Calculated properties

| compound | symmetry | system | theory | volume [Å^3/atom] | measured |
|---|---|---|---|---|---|
| Cr₂As | P4/nmm | - | GGA-PBE | 13.4 | volume = 13.64 Å³/atom (diffraction) |
| Nb₃Ta₂Si₃B | P6₃/mcm | - | GGA-PBE | 14.9 | - |
| Sr3Bi2Fe2O9 | Imm2 | - | r2SCAN+U | 15.4 | - |
| CuH₄BO₄Cl | P4/n | - | r2SCAN+rVV10 | 9.4 | volume = 9.67 Å³/atom (diffraction) |
| BaSiB2O6 | Cc | - | r²SCAN | 11.0 | - |
| Ni₂GdSi | Cmcm | - | r²SCAN | 15.9 | - |
| LaLi₃O | P4/nmm | - | r²SCAN | 23.2 | - |
| FeTl₂LiCl₆ | P3̄m1 | - | r2SCAN+U+rVV10 | 23.9 | - |
| Na₂S (sodium sulfide) | P2₁/m | - | r²SCAN | 21.1 | Na2S (Fm-3m): volume = 23.39 Å³/atom (diffraction) |
| CsF2 | I4/mmm | - | r²SCAN | 23.1 | - |
| MnBe₂N₂ | I4/mmm | - | r2SCAN+rVV10 | 10.1 | - |
| Li₂KP | Pmmn | - | GGA-PBE | 22.0 | - |
| GaNiFe | P6₃/mmc | - | GGA-PBE | 12.3 | - |
| CsIn2NbSe6 | P1 | - | HSEsol | 31.4 | - |
| K₂CrCl₄ (potassium tetrachlorochromate(II)) | Cmce | - | r2SCAN+U | 27.7 | - |
| OsReMo | Amm2 | - | r²SCAN | 14.8 | - |
| Au₂SrO₄ | I4₁/a | - | r²SCAN | 14.0 | volume = 13.88 Å³/atom (diffraction) |
| Mn₃Rb₂Se₄ | Ibam | - | r2SCAN+rVV10 | 27.1 | - |
| SrCu2As2 | I4/mmm | - | GGA-PBE | 19.4 | - |
| NaH2P3O6F6 | Pbcn | - | r2SCAN+rVV10 | 13.3 | - |
| LaYO₆C₂ | Cm | - | HSE | 12.8 | - |
| Be₃FeTc₂ | P6₃/mmc | no spin | r²SCAN | 10.1 | - |
| PuSI | Pmmn | - | r2SCAN+rVV10 | 35.8 | - |
| LiCeOsSi2 | P4/nmm | - | r²SCAN | 18.0 | - |
| Li2SrSi2 | I4/mmm | - | GGA-PBE | 21.2 | - |
| CrMn₂O₆ | P4₂/mnm | - | r2SCAN+U | 9.3 | - |
| FeAlP₂O₈ | C2 | - | r²SCAN | 15.1 | - |
| VCuAg₃O₄ | P1̄ | - | r2SCAN+rVV10 | 14.1 | - |
| Rb₃CsO₂ | P4̄m2 | - | r²SCAN | 27.0 | - |
| RhMoTa₂ | Fm3̄m | - | r²SCAN | 16.2 | - |
| DyAg2In | Fm-3m | - | GGA-PBE | 21.4 | volume = 20.27 Å³/atom (diffraction) |
| Pt₄NiLa | P6/mmm | - | r²SCAN | 17.8 | - |